Computed values

Ca$_{3}$TeO$_{6}$ (calcium orthotellurate) (R$\bar{3}$) / r²SCAN / self-trapping energy E$_{ST}$ for electrons 0.71 eV / electron polaron level below the CBM 2.20 eV / E$_{ST}$ (electron localised on a metal or metalloid) 0.71 eV
SrHfO$_{3}$ (strontium hafnate) (Pnma), interstitial chlorine atom / the study of a defect (r²SCAN, against HSE06's band edges) / E$_{form}$ (mid-gap Fermi level, growth conditions favoring the defect) 4.36 eV / chlorine interstitial defect formation energy relative to the pure element, with the Fermi level at midgap 2.96 eV
GaScCaSiO$_{6}$ (P2$_{1}$/c) / r²SCAN / total magnetic moment per atom 0.0 μB per atom
Sc3Bi2N2 (R-3m) / r²SCAN / atomic volume 19 Å^3/atom
AlPt$_{4}$Fe$_{3}$ (P4/mmm), (1 1 2) surface plane, slab: large / r²SCAN / adsorption energy E$_{ads}$ of F at the r2SCAN level -1.21 eV
chalcopyrite lithium indium diselenide / HSE06+D3 / computed electronic band gap 2.7 eV; vs measured: LiInSe2 (orthorhombic, Pna21): band gap = 2.86 eV (direct)
BaLuYSn2Se (Amm2) / r²SCAN+rVV10 / heat of formation -1.2 eV per atom
Al$_{2}$ScGe$_{2}$ (P$\bar{3}$m1), (01$\bar{1}$2) surface plane, slab: large / r²SCAN / adsorption energy E$_{ads}$ of H at the r2SCAN level -0.40 eV / adsorption energy E$_{ads}$ of N at the r2SCAN level -0.71 eV / E$_{ads}$(H) − E$_{ads}$(N) (r2SCAN) 0.31 eV
rocksalt zinc sulfide (Fm$\bar{3}$m) / r²SCAN / heat of formation -0.7 eV per atom; vs measured: ZnS (sphalerite, F-43m): formation enthalpy = -1.0674 eV/atom (298.15 K)
TaScCd$_{2}$O$_{6}$ (P$\bar{3}$1c) / HSEsol / total magnetic moment per atom 0.0 μB per atom
ordered MgTe$_{0.875}$S$_{0.125}$ (P$\bar{4}$3m), ion: Mn2+ / a hybrid's calculation of manganese's light (HSE06 ΔSCF on r²SCAN+U's structure, scaled to measurement) / E$_{em}$(Mn²⁺) 2.37 eV
ScAsS (P4/nmm), (1 0 1) surface plane / r²SCAN+rVV10 / electron work function 5.2 eV
LiCaN (Pnma), (101) surface / r²SCAN / E$_{surf}$ 1.0 J/m2
Pt$_{2}$Ni$_{7}$B$_{8}$ (C2/m) / r²SCAN / shear modulus μ 95 GPa / elastic modulus (E) 255 GPa
CrRu12Ge10As (P3) / r²SCAN / atomic volume 14 Å^3/atom
TiMg$_{2}$O$_{3}$ (P$\bar{6}$m2), (11$\bar{2}$3) surface plane / r²SCAN / electron work function 3.2 eV
MgCa$_{4}$Te$_{5}$ (R$\bar{3}$m) / r²SCAN+rVV10 / incompressibility 43 GPa
Cu$_{3}$Li (Pmmn), (0 0 1) surface plane / r²SCAN / non-dissociative CO$_{2}$ adsorption energy with the r2SCAN functional -0.92 eV
SnCd$_{24}$Mg$_{5}$Se$_{30}$ (P1) / HSEsol / computed band gap in the presence of spin-orbit coupling 0.90 eV / density 5.28 g/cm³ / energy relative to the most stable decomposition products 23 meV/atom
Sn$_{4}$Ti$_{5}$ (P6$_{3}$/mcm) / r²SCAN / incompressibility 112 GPa
Bi$_{2}$NiLa$_{5}$ (Pnma) / r²SCAN / density 7.50 g/cm³ / E$_{coh}$ per atom 4.38 eV per atom / DOS(E$_{F}$) 0.533 per eV per atom
Ac2Au (Pnma) / r²SCAN / density 10.31 g/cm³ / energy relative to the most stable decomposition products 42 meV/atom / E$_{coh}$ per atom 4.07 eV per atom / DOS(E$_{F}$) 0.86 per eV per atom
RhTaTe$_{2}$ (P2/c) / r²SCAN / atomic volume 26 Å^3/atom
VScO$_{3}$ (R$\bar{3}$) / HSE06 (remark: the magnetic order is undecided) / largest atomic magnetic moment 1.55 μB / magnetic polarization J 0.00 T / ferromagnetic stabilization energy relative to the lowest competing magnetic order -1 meV per magnetic atom
Ti$_{3}$FeMg$_{2}$N$_{6}$ (P2$_{1}$/m), (1 0 0) surface plane / r²SCAN / adsorption energy E$_{ads}$ of H at the r2SCAN level -0.44 eV / energy of adsorption of OH (r²SCAN meta-GGA) 0.00 eV / difference in adsorption energy (H minus OH) at the r2SCAN level -0.44 eV
ordered ThMg$_{0.5}$Zn$_{0.5}$AsN (P$\bar{4}$m2) / r²SCAN / incompressibility 80 GPa
Fe$_{7}$ZnSi$_{4}$O$_{16}$ (Cm) / r²SCAN+U / heat of formation -2.2 eV per atom
Zr$_{30}$In$_{4}$BCBi$_{18}$ (P31m), (10$\bar{1}$0) surface plane / r²SCAN / E$_{surf}$ 0.9 J/m2
Y$_{3}$SiN$_{4}$F (I4/mcm) / HSE06 / computed direct gap E$_{g}$^dir 3.08 eV / computed band gap in the presence of spin-orbit coupling 3.01 eV
HfPtGa (F-43m) / r²SCAN / largest atomic magnetic moment 0.19 μB / magnetic polarization J 0.14 T / absolute value of the spin polarization at E$_{F}$ 56 %
Ca$_{2}$Tl$_{2}$O$_{5}$ (Cmc2$_{1}$), (1 3 0) surface plane / r²SCAN / valence band maximum below the vacuum level 4.8 eV
AlSiCN (Pmn2$_{1}$), carriers: holes / HSE06 with spin-orbit coupling where it matters, at 300 K / m*$_{DOS}$,h (HSE06) 0.81 m_0